Computed values

HfZr2Mg3 (I4/mmm), under biaxial strain of -2% in the (110) plane
functional: r2SCAN meta-GGA
lattice constant a: 4.980 Å
lattice constant c: 20.64 Å
density: 5.636 g/cm³
mean distance to the nearest neighbour: 3.016 Å
shortest distance from Mg to its first shell of neighbours: 3.012 Å
longest distance from Mg to its first shell of neighbours: 3.035 Å

Lu2Si2O7 (C2/m), +2.25% shear strain between [001] and [010]
functional: r2SCAN meta-GGA
theoretical smallest direct gap: 5.306 eV
measured: unstrained Lu2Si2O7 (C2/m): optical gap = 7.15 eV (10 K, exciton peak in synchrotron VUV luminescence excitation)

InGa2TeSe2 (P3m1), at 2 GPa
functional: HSE06+D3
change in volume: -7.561 %

BeHgZn2Te4 (R3m)
functional: DFT (PBEsol)
electron effective mass: 0.07 electron masses

IrAg7 (Fm-3m), at 6 GPa
functional: r2SCAN meta-GGA
volume: 16.1 Å³ per atom

PbSnO3 (I4/mcm)
functional: AM05
formation energy: -1.42 eV per atom

CaBi2S4 (I422)
functional: MS2
theoretical band gap: 0.53 eV

Pb2SSe (I41/amd)
functional: HSE06 hybrid DFT
theoretical band gap: 0.84 eV
measured: PbS0.5Se0.5 (alloy, Fm-3m): band gap = 0.33 eV (300 K)